DFT results

1. SnTiSr2O6 (space group I4/m, #87), -1.5% (100) biaxial strain: PBEsol (remark: doubtful) harmonic mean of the directional hole effective masses 1.651 m0
2. InAl3As4 (space group P-4m2): GFN1-xTB (tight binding) volume per atom 22.6 Å³ per atom
3. Zn2C (space group Fm-3m): PET-MAD-S 1.6 (machine-learned potential) volume per atom 11.3 Å³ per atom
4. CaYPS (space group P4/mmm): PBEsol volume per atom 22.2 Å³ per atom
5. ordered Si0.5Sn0.5 (space group P63mc, #186): r²SCAN+SOC volume per atom 27.3 Å³ per atom
6. Mg2BaS3 (space group Cmcm, #63): PBEsol volume per atom 25.3 Å³ per atom
7. CrNiSe2 (space group P-3m1): PBE N(E) within ~0.2 eV of EF 0.590 states/eV per atom, average band velocity magnitude at EF 3.076 10⁵ m/s, spin polarization P close to the Fermi level 58.38 %, largest on-site spin moment 2.815 μ_B
8. cubic perovskite PbSnO3 (space group Pm-3m): PBEsol (remark: doubtful) theoretical band gap 1.29 eV; vs expt.: PbSnO3 (Fd-3m): band gap 2.8 eV (powder, UV-vis diffuse reflectance)
9. Ga5N2P2As (space group R3m, #160), -2% [0001] uniaxial strain: PBE average transverse strain 0.464 %
10. AlGaIn2S6 (space group R3, #146): MACE-MPA-0 (machine-learned potential) volume per atom 20.3 Å³ per atom
11. Zn2AgOH3 (space group P4/mmm, #123): MACE-MPA-0 (machine-learned potential) lowest optical phonon frequency at Γ (imaginary shown as negative) -277.9 1/cm
12. Ti3SnS8, sheet: PBEsol unit-cell parameter a 6.904 angstrom, mean nearest-neighbour (NN) spacing 2.434 angstrom, thickness d from the bottommost to the topmost atom 2.886 angstrom
13. TiSi3O8 (space group C2), at 9 GPa: PBE theoretical band gap 4.13 eV
14. Cu2PdCo3 (space group P3m1, #156): revPBE ΔHf 0.11 eV/atom
15. CaGe2 (space group P6/mmm, #191), fixed EuGe2 cell: LDA theoretical band gap 0.00 eV
16. Pd3TaTi2Si3 (space group Amm2, #38), [010]–[100] shear strain: +1.5%: PBEsol N(E) within ~0.2 eV of EF 0.479 states/eV per atom, energy difference ΔE with respect to the unstrained lattice 1.297 meV/atom, shear component of the stress tensor 1.887 GPa
17. orthorhombic PdS2, -1% (001) biaxial strain: rev-vdW-DF2 N(E) within ~0.4 eV of EF 0.122 states/eV per atom, energy difference ΔE with respect to the unstrained lattice 1.427 meV/atom, average of the two in-plane principal stresses (tension taken as positive) -1.502 GPa
18. TiSiO4 (space group F-43m, #216): HSE06 theoretical band gap 5.81 eV
19. ordered Sc0.5In0.5N (space group Cm, #8), under uniaxial strain of -2.25% in the [010] direction, other dimensions fixed: PBE σ_uniaxial (tensile > 0) -8.591 GPa
20. Ga2InAsSb2 (space group Imm2): PET-OMat-S (machine-learned potential) K0 45 GPa
21. L12 NbCo3 (space group Pm-3m): PBE unit-cell parameter a 3.630 angstrom, D_calc 9.366 g cm⁻³, mean nearest-neighbour (NN) spacing 2.567 angstrom, distance from cobalt to the closest atom in its first coordination shell 2.567 angstrom, distance from Co to its farthest first-shell neighbor 2.567 angstrom
22. tetragonal TiMg2O4, -3% (001) biaxial strain: LDA lattice strain perpendicular to the (001) planes 3.455 %
23. CdSn4SSe4 (space group Imm2), on the lattice of CdZn4SSe4: PBE mean nearest-neighbour (NN) spacing 2.662 angstrom, mean Sn-site bond distance (CN = 4) 2.781 angstrom
24. NiPtCoRu (space group Pmmm, #47): PBEsol N(E) within ~0.2 eV of EF 1.557 states/eV per atom, average band velocity magnitude at EF 2.740 10⁵ m/s, spin polarization P close to the Fermi level -6.95 %, largest on-site spin moment 1.536 μ_B